Compound  Symmetry  Functional  Remark  Result  lab value
SrSc2O4  Cmcm  PBE0  -  net magnetic moment μ 0.00 μB/atom  -
NiRhGe  Pnma  r²SCAN+rVV10, for the best-conducting or the mean polarisation  above a zero of ε1 at 0.44 eV that is too damped to count  lowest plasmon energy ħω_p (highest-conductivity or averaged polarization) 20.14 eV  -
HfNi3Ge2  C2/m  r²SCAN  -  calculated density 10.11 g cm⁻³; signed distance to the hull of all other phases (positive above) 45 meV/atom; E_coh per atom 5.17 eV/atom; N(EF) 0.47 per eV per atom  -
LiPdAl2  Fm-3m  r²SCAN  -  volume 14.0 Å³/atom  volume = 13.81 Å³/atom (diffraction)
VSeCl  I-4m2  r²SCAN  -  calculated density 4.19 g cm⁻³; signed distance to the hull of all other phases (positive above) 31 meV/atom; E_coh per atom 4.11 eV/atom  -
Sc2(CN2)3  R-3c  r²SCAN  -  ΔEf -0.86 eV/atom  -
ZrS3  P21/m  r²SCAN+D4  -  aa component of the lattice thermal conductivity tensor at 300 K (BTE with r2SCAN force constants) 11.38 W m-1 K-1; lattice thermal conductivity along the b axis at 300 K (BTE, r2SCAN) 23.38 W m-1 K-1; lattice contribution to the c-axis thermal conductivity at 300 K from Boltzmann transport theory at the r2SCAN level 1.59 W m-1 K-1; τ_4ph⁻¹/τ_tot⁻¹ for heat-carrying modes (r2SCAN-BTE, T = 300 K) 10.0 %; κ-weighted median phonon MFP (r2SCAN, BTE, 300 K) 67.6 nm; direction-averaged phonon thermal conductivity of the isotopically pure crystal at 300 K from the Boltzmann transport equation with r2SCAN 12.26 W m-1 K-1  -
ordered In1.5Ga0.5O3  R-3  r²SCAN+rVV10  -  calculated Kane parameter Ep for the transition across the lowest direct bandgap 0.00 eV  -